First-principles data

Crystal  Symmetry  Functional  Theoretical band gap [eV]  measured
K1 Mn1 O2  C2/m  DFT (PBEsol)  1.7  -
Br2 Cl2 Nb1  Immm  HSE06 hybrid DFT  2.0  -
RbLuF4  P21/m  HSE06 hybrid DFT  8.9  -
Cs3 Ta1 Te4  R3c  HSE06 hybrid DFT  2.3  -
B1 N1  Fmm2  HSE06 hybrid DFT  4.6  B1 N1 (phase not stated): band gap = 6.4 eV (300 K, indirect)
Hg1 Rb2 Se2  Ibam  HSE06 hybrid DFT  2.2  -
rhombohedral CuScO2  -  HSE06 hybrid DFT  3.6  optical gap = 3.88 eV (3-layer polytype, powder, UV-vis absorption spectra)
MgZnSi2O6  C2/c  DD-r2SCANH with spin-orbit coupling  8.1  -
Al1 O8 Rb1 Te2  C2/m  HSE06 hybrid DFT  3.4  -
Ba4 O12 Ti1 Zr3  Amm2  HSE06 hybrid DFT  4.5  -
Br6 Mn1 Zr1  R3  r2SCAN+U+rVV10  2.6  -
Au1 F4 Rb1  I4/mcm  HSEsol  4.9  -